According to HSEsol, BeMn3Se4 (No. 8) has a calculated band gap of 3.08 eV. According to r2SCAN, ordered ZnSn0.5Ge0.5Bi2 (No. 82) has a calculated band gap of 0.00 eV. At the r2SCAN level, ordered Mg0.5Zn0.5S0.5Se0.5 (No. 186) (at 1 GPa) shows a calculated band gap of 2.65 eV. According to HSE06, Cu2CdPbSe2Te2 (Fmm2) (at 2 GPa) has a calculated band gap of 0.00 eV. At the r²SCAN+D3(BJ) level, AgAuAl2O4 (No. 187) (+1% uniaxial strain along [0001]) shows a calculated band gap of 0.70 eV. According to HSEsol+SOC, TaVPt2Al2 (P-4m2) has a calculated band gap of 0.62 eV. According to MN12-SX, Cu2SiS2Se (No. 44) (on the lattice of Cu2GeS2Se) has a calculated band gap of 1.27 eV. According to evGW0@r²SCAN, AgCdAsS4 (No. 82) (on the lattice of AgZnAsS4) has a calculated band gap of 2.82 eV. At the TPSS level, CaMn2P2 (No. 164) (-1.5% uniaxial strain along [0001]) shows a calculated band gap of 0.00 eV. At the PBEsol level, PbBiO2F (No. 11) (+1.5% uniaxial strain along [001]) shows a calculated band gap of 2.18 eV. At the PBEsol level, lutetium orthoaluminate (LuAlO3) (No. 167) shows a calculated band gap of 5.06 eV. At the HSE06 level, Ru3Al5 (P2/m) shows a calculated band gap of 0.00 eV. At the HSE06 level, Ni2Cu2Al (No. 139) (+1% biaxial strain in the (001) plane) (remark: doubtful: it relaxed to a cell whose proportions differ from the given one's by over 8%) shows a calculated band gap of 0.00 eV. At the AM05 level, HfS2 (Pca21) shows a calculated band gap of 1.02 eV. Experimentally, HfS2 (phase not stated) has a band gap of 1.96 eV (single crystal, 298 K, indirect, E perpendicular to c, optical transmission). According to HSE12s, ordered SrS0.5Te0.5 (No. 160) has a calculated band gap of 2.38 eV. According to r²SCAN+rVV10, B3N2As (No. 119) (at 5 GPa) has a calculated band gap of 1.09 eV. According to HISS, Heusler TaNi2Al (on the lattice of HfNi2Al) has a calculated band gap of 0.00 eV. Experimentally, unstrained TaNi2Al (Heusler, Fm-3m) has a band gap of 0 eV (a metal, no gap). At the HSE06 level, TiNbNi2Zn2 (P-3m1) (+2% uniaxial strain along [1-100], other dimensions held) shows a calculated band gap of 0.00 eV. According to LDA, CaZn2Al (R-3m) has a calculated band gap of 0.00 eV. At the HSE06 level, rock-salt CaO (Fm-3m) shows a calculated band gap of 5.26 eV. As measured, it has a band gap of 6.9 eV (direct, optical). According to r2SCAN, IrAgCu2Al4 (No. 35) (on the lattice of IrCoCu2Al4) has a calculated band gap of 0.00 eV. At the HSE06 level, Ag2SnF6 (No. 162) shows a calculated band gap of 3.16 eV. At the AM05 level, In3Al2P3Sb2 (R3m) (+2.25% shear strain between [11-20] and [0001]) shows a calculated band gap of 0.00 eV. According to HSE06, CaN6 (No. 70) has a calculated band gap of 4.81 eV. At the RS-DDH level, Na3InCl6 (No. 148) shows a calculated band gap of 6.84 eV. According to HISS+SOC, ScHfIr2 (No. 139) has a calculated band gap of 0.00 eV. According to HLE16, Li2MgZrSe4 (No. 10) has a calculated band gap of 0.92 eV. At the evGW@r²SCAN level, ordered LiTlS0.5Te1.5 (No. 5) (+0.5% biaxial strain in the (001) plane) shows a calculated band gap of 1.65 eV. According to optB88-vdW, SrRhZn (No. 129) has a calculated band gap of 0.00 eV. According to r²SCAN+SOC, ordered In0.75Al0.25P (No. 6) has a calculated band gap of 1.60 eV. Measurements on In0.75Al0.25P (alloy, P63mc) find a band gap of 2.05 eV (nanostructure, 300 K, cathodoluminescence). According to LDA, WPt2Ni2 (C2/m) has a calculated band gap of 0.00 eV. At the HISS level, Nb3C (Immm) shows a calculated band gap of 0.00 eV.